Computed values

trigonal La₃RhAl₃Sn₂ (#157), indium atom occupying a tin lattice site, 1 in 6 by r²SCAN -> N(E) within ~0.4 eV of EF 0.442 states/eV per atom
AgTeF6 (Fm-3m) by r²SCAN -> N(E) within ~0.2 eV of EF 0.175 states/eV per atom
tetragonal Al₃N₂P (#119), germanium atom occupying a phosphorus lattice site, 1 in 9 by HSE06 -> calculated E_LUMO − E_HOMO 0.000 eV
arsenopyrite-type FeAsTe, (010)-oriented surface, 12.1 Å film by HSE06 -> IP 5.8 eV
orthorhombic Mg₂In₆Ga (#71) by MS-PBEl -> N(E) within ~0.4 eV of EF 0.408 states/eV per atom
NbMoN (P3m1), (11-20) surface, 6.2 Å film by r²SCAN -> mean nearest-neighbour (NN) spacing 2.021 angstrom, geometric slab thickness excluding atomic radii 4.666 angstrom, shortest interatomic distance d_min 1.966 angstrom
monoclinic Ba₂HgPSb (#11) by GGA-PBEsol -> heat of formation -0.9 eV atom⁻¹
hexagonal Laves phase SmOs₂ by GGA-PBEsol -> cell length a 5.294 angstrom, c lattice constant 8.788 angstrom, crystal density 16.53 g/cm³, mean nearest-neighbour (NN) spacing 2.777 angstrom, shortest interatomic distance d_min 2.587 angstrom [expt.: a = 5.336, c = 8.879 Å (C14)]
orthorhombic Zr₃Sn (#59) by r²SCAN -> average volume per atom 22 A^3/atom [expt.: Zr3Sn (Pm-3n): volume 22.31 Å³/atom (diffraction)]
tetragonal Sc₂AgAl₂ (#127), neutral aluminum self-interstitial, 30-atom cell, from the pure elements by mBEEF (remark: doubtful: it includes the strain energy of another functional's geometry) -> energy of formation -0.2 eV
orthorhombic SrGa₂S₄ (#66), antimony atom occupying a sulfur lattice site (site 1 of 2), 1 in 32 by r²SCAN -> calculated largest spacing between adjacent energy levels near the Fermi level 1.527 eV, calculated E_LUMO − E_HOMO 0.855 eV [expt.: undoped SrGa2S4 (orthorhombic, Fddd): band gap 4.4 eV]
trigonal Ti₈Al₂C₃N₃ (#156) by LDA (remark: doubtful: it includes the strain energy of another functional's geometry) -> heat of formation -1.4 eV atom⁻¹
tetragonal ZrTi₂Ru₃ (#123) by PET-MAD-S 1.6 (machine-learned potential) -> bulk modulus 145 GPa
trigonal Ba₃Sn₂BiO₉ (#164), neutral tin vacancy, 30-atom cell by r²SCAN (remark: doubtful: a missing or small moment may come from starting with too little spin, or none) -> N(E) within ~0.4 eV of EF 0.540 states/eV per atom
cubic RuFeAl₂ (#225), (110)-oriented surface, 8.3 Å film by GGA-PBEsol -> work function Φ 4.8 eV
rhombohedral Cd₂Zn₃S₂Se₃ (#160), (112̄0)-oriented surface, 6.0 Å film by HSE06 -> calculated bandgap 2.8 eV
tetragonal Sr₂CoAuN (#123), neutral cobalt-on-gold antisite defect, 30-atom cell by HSE06 (remark: doubtful) -> net μ_spin per cell 1.758 μB, largest on-site spin moment 1.927 μB
monoclinic PbZr₃O₇ (#11), fluorine atom occupying an oxygen lattice site (site 6 of 7), 1 in 28 by r²SCAN+rVV10 (remark: doubtful: it includes the strain energy of another functional's geometry) -> substitution energy E_sub 1.8 eV
cubic Zr₆GaBi (#200), germanium atom occupying a gallium lattice site, 1 in 4 by HSE06 -> N(E) within ~0.4 eV of EF 0.964 states/eV per atom
monoclinic MgZnSn₃O₈ (#8), neutral zinc-on-tin antisite defect (site 2 of 2), 26-atom cell by GGA-PBEsol -> net μ_spin per cell 2 μB, largest on-site spin moment 0.277 μB
tetragonal CoPt₅Cu₄ (#123), (110)-oriented surface, 7.7 Å film by GGA-PBEsol -> work function Φ 5.3 eV
tetragonal MgZr₃N₄ (#139), (100)-oriented surface, 9.0 Å film by HISS -> N(E) within ~0.2 eV of EF 0.124 states/eV per atom
InGaS3 (P61), Zn substituting for Ga, 1 in 6 by r²SCAN -> cell length a 6.743 angstrom, c lattice constant 18.12 angstrom, average nearest-neighbor distance at the 4-coordinate dopant site 2.324 angstrom, relative change in mean atomic volume -0.512 %
Cr3Si-type V₃Ge, rhodium atom occupying a vanadium lattice site, 1 in 24 by r²SCAN+SOC -> N(E) within ~0.4 eV of EF 1.022 states/eV per atom